Computed values

r²SCAN+D3(BJ) predicts that a 2D form of Hf2ZrS2Se4 (space group Cm, No. 8) (layer count 1) has a nearest-neighbor distance averaged over all atoms of 2.600 Å, a distance between the outermost atomic planes of 3.164 Å, an a-axis length of 6.458 Å and a cell parameter along the b axis of 11.19 Å.
DFT-PBE gives the (100) surface of GeSiO4 (space group P-421m) (6.5 Å film) a surface energy per unit area of 0.84 J m-2.
DFT (r2SCAN) predicts that FeB-type TiB has an electronic density of states near the Fermi level (within about 0.4 eV) of 0.486 states/eV per atom.
PET-OMAD-S (machine-learned potential) predicts that a Sn substitutional on Al in B2 NiAl (1 out of 16) has a substitutional energy of 1.38 eV.
rSCAN gives the (11-20) face of hafnium selenide (HfSe) (space group P-6m2, No. 187) (7.0 Å thick film) a CBM depth below vacuum of 3.54 eV.
DFT-PBEsol gives the Co-Ag compound CoAg (space group R-3m, No. 166) an a-axis length of 2.670 Å, a length of lattice vector c of 13.32 Å, a ρ of 10.10 g/cm3, a nearest-neighbor distance averaged over all atoms of 2.670 Å and a minimum distance between any two atoms of 2.670 Å.
DFT-PBE gives the (100) face of Ag-Sn compound Ag3Sn (space group Pmmn, No. 59) (7.2 Å thick film) an electronic density of states near the Fermi level (within about 0.2 eV) of 0.296 states/eV per atom.
DFT (r2SCAN) gives the (010) face of titanium germanide (TiGe2) (space group Immm, No. 71) (3.5 Å thick film) (remark: doubtful) an electronic density of states near the Fermi level (within about 0.2 eV) of 0.151 states/eV per atom.
AM05 gives the (11-20) TiSi3C4 surface (space group P3m1, No. 156) (7.8 Å thick film) a CBM depth below vacuum of 3.72 eV.
EAM (force field) gives the (10-10) hcp Ru surface (18.8 Å thick film) a surface energy per unit area of 2.93 J m-2.
DFT-PBE gives gallium aluminum phosphide (GaAl2P3) (space group P3m1, No. 156) a calculated lowest direct band-gap energy E_dir of 1.991 eV.
DFT-PBEsol predicts that a neutral Li interstitial defect in strontium magnesium hydride (Sr2MgH6) (space group P-3m1, No. 164) (calculated in a cell of 27 atoms) has a maximum host-atom displacement of 0.459 Å.
DFT-PBE gives the (100) TiTaGe2Si2 surface (space group C2, No. 5) (10.6 Å thick film) a vacuum work function of 4.45 eV.
r²SCAN+D3(BJ) predicts that CdSnAsP (space group I212121) (remark: doubtful: it includes the strain energy of another functional's geometry) has an E_form of -0.17 eV atom⁻¹.
HSE06@PBE gives hexagonal GaS a calculated electronic band gap of 2.24 eV. In the lab, GaS (P63/mmc) shows a band gap of 2.5 eV.
DFT (r2SCAN) gives CsCl-type YCu an electronic density of states near the Fermi level (within about 0.2 eV) of 0.559 states/eV per atom and a Fermi-surface average of vF of 6.216 10⁵ m/s.
DFT (LDA) predicts that a 2D form of lead tin oxide (PbSnO2) (space group P4mm, No. 99) (3 layers thick) has an energy of cleavage of 0.70 J m-2.
DFT-PBE gives Ti8Mn4BeOs3 (space group Pm-3m) a bulk modulus K of 191 GPa.
DFT (LDA) gives titanium molybdenum carbide (TiMoC2) (space group R-3m, No. 166) an electronic density of states near the Fermi level (within about 0.4 eV) of 0.354 states/eV per atom.
r²SCAN+D4 predicts that the Cu-Zn compound Cu4Zn (space group I4/m, No. 87) (remark: doubtful: it includes the strain energy of another functional's geometry) has an E_form of -0.04 eV atom⁻¹.
DFT-PBEsol gives the (11-20) surface of MnCoGe (space group P63/mmc) (4.0 Å film) a surface energy per unit area of 1.87 J m-2.
DFT-PBE predicts that the (110) face of indium selenide (In4Se3) (space group Pnnm, No. 58) (9.3 Å thick film) has an ionisation energy of 4.47 eV.
RPBE gives the (110) zinc-blende ZnTe surface (8.6 Å thick film) an ionisation energy of 5.06 eV. In the lab, the (110) surface of ZnTe (F-43m) shows an ionisation energy of 5.76 eV ((110) face).
r²SCAN+rVV10 predicts that the (11-20) face of zirconium tungsten nitride (ZrWN2) (space group P-6m2, No. 187) (5.5 Å thick film) has an electronic density of states near the Fermi level (within about 0.2 eV) of 0.200 states/eV per atom.
DFT-PBE predicts that a B substitutional on C in monoclinic Na2CO3 (doped with 12.5% boron) has a net spin magnetic moment per cell of 0.994 μB and a maximum local spin moment of 0.279 μB.
DFT-PBE predicts that SnSi2Ge (space group R3m, No. 160) has a volume per atom of 24.9 Å^3/atom.
DFT-PBE gives a neutral S monovacancy (next to 1 Hf and 2 Ti) in a sheet of hafnium zirconium titanium sulfide (Hf2ZrTiS8) (supercell size: 36 atoms, reference: pure elements) (remark: doubtful: it includes the strain energy of another functional's geometry) an E_f of 2.07 eV.
DFT-PBEsol gives potassium manganese chloride (K6MnCl8) (space group Fm-3m, No. 225) a maximum local spin moment of 4.364 μB, a VRH Poisson's ratio of 0.269, an aggregate compressional wave velocity VP of 3.876 km s⁻¹, a polycrystalline transverse sound velocity of 2.180 km s⁻¹ and a Debye characteristic temperature from elastic data of 229.9 K.
DFT-PBEsol gives the (100) face of Mg-Hg compound Mg2Hg (space group Pnma, No. 62) (12.2 Å thick film) an electronic density of states near the Fermi level (within about 0.2 eV) of 0.333 states/eV per atom.
MACE-MPA-0 (machine-learned potential) gives an O substitutional on N (site 2 of 5) in Ga6N5P (space group P3m1, No. 156) (1 out of 15) a substitutional energy of -1.56 eV.
rev-vdW-DF2 predicts that a 2D form of copper tin oxide (CuSnO2) (space group P4mm, No. 99) (layer count 1) has an energy of cleavage of 0.25 J m-2.
DFT-PBEsol predicts that BiSb5Ni6 (space group R32, No. 155) has an E_form of -0.27 eV atom⁻¹.